First-principles data

| Crystal | Space group | System | Method | Remark | net magnetic moment μ [Bohr magnetons per atom] | experimental value |
|---|---|---|---|---|---|---|
| hexagonal FeGe | #191 | ferromagnetic | DFT (PBE) | - | 0.68 | FeGe (cubic B20, P213): saturation moment per atom = 0.5 μB |
| strontium cobalt vanadium oxide (Sr2CoVO6) | #123 | under 4 GPa pressure | DFT (PBEsol) | doubtful | 0.18 | - |
| cadmium manganese selenide (CdMn3Se4) | #164 | under 1.5 GPa pressure | MS2 | - | 0.62 | - |
| KFeHf2O6 | Amm2 | - | LAK | not the ground state | 0.50 | - |
| potassium magnesium iron fluoride (K2MgFeF6) | #12 | - | HSE06 hybrid DFT | - | 0.40 | - |
| FeGa2Te4 | P-42m | +3% biaxial strain in the (001) plane | DFT (PBE) | not the ground state | 0.55 | - |
| chromium telluride (CrTe2) | - | free-standing 2D crystal, uniaxial Δa/a_0 = -1.6%, with a the shortest lattice vector | DFT-LDA | - | 0.79 | - |
| sodium cobalt oxide (Na3Co2O4) | #63 | - | PBE+U | - | 0.33 | - |
| Bi2Mn2O3Se2 | #139 | uniaxial strain ε = +2% along [100] | HSE06 hybrid DFT | not the ground state | 1.11 | - |
| EuPbSeTe | R3m | - | r2SCAN+rVV10 | - | 1.75 | - |
| sodium chromium selenide (NaCrSe2) | #166 | under +4.5% shear between [0001] and [1-100] | SCAN | - | 0.75 | unstrained NaCrSe2 (R-3m): saturation moment per atom = 0.75 μB (single crystal, in a saturating field, 2 K, SQUID magnetometry) |
| WVSeTe3 | P3m1 | +2.4% biaxial strain in the (0001) plane, other dimensions held | DFT-LDA | - | 0.13 | - |
| iron iodide (FeI2) | #164 | uniaxial strain ε = +1% along [11-20] | rev-vdW-DF2 | - | 0.00 | - |
| L12 FePd3 | Pm-3m | - | r2SCAN meta-GGA | - | 1.10 | saturation moment per atom = 1 μB (Cu3Au type, approximate value) |
| Mn-Fe-Ni compound MnFeNi6 | #123 | biaxially strained by +0.5% in the (100) plane | DFT (PBE) | - | 1.26 | - |
| barium tantalum ruthenium oxide (Ba2TaRuO6) | #123 | uniaxial strain ε = -3% along [100] | DFT (PBEsol) | - | 0.01 | - |